Simulation summary

With SCAN, we obtain for LaBiTi2O6 in R32 (at 7.5 GPa) a DOS within ~0.2 eV of E_F of 0.351 states/eV per atom.
Calculations on CaSnS3 in P4mm (on the lattice of CaTiS3) with DFT (PBEsol) yield a DOS within ~0.2 eV of E_F of 0.130 states/eV per atom.
Calculations on Mg3Sb2As2P2 in Cmm2 with DFT (r2SCAN) yield a DOS within ~0.2 eV of E_F of 0.227 states/eV per atom.
With DFT (r2SCAN), we obtain for TiSi in Cmmm (+4.5% biaxial strain in the (010) plane) a DOS within ~0.2 eV of E_F of 0.454 states/eV per atom.
Calculations on δ-NbN with revPBE yield a DOS within ~0.2 eV of E_F of 0.477 states/eV per atom and an average electron speed at the Fermi level of 8.534 10⁵ m/s.
Calculations on MnFeCo2 in Imm2 (+2.4% biaxial strain in the (001) plane) with DFT-LDA yield a DOS within ~0.2 eV of E_F of 0.700 states/eV per atom, an average electron speed at the Fermi level of 3.419 10⁵ m/s, a spin polarization near the Fermi level of -6.80 % and a maximum local spin moment of 3.112 μ_B.
As measured, YVO3 (distorted perovskite, below 71 K, Pnma) has an ordered moment of 1.6 μB (for V, neutron scattering). Calculations on YVO3 in Imma with r2SCAN+rVV10 yield a DOS within ~0.2 eV of E_F of 0.407 states/eV per atom, a spin polarization near the Fermi level of 100 % and a maximum local spin moment of 1.820 μ_B.
With DFT (PBEsol), we obtain for epsilon-Ti2N (-3% uniaxial strain along [100]) a DOS within ~0.2 eV of E_F of 0.492 states/eV per atom.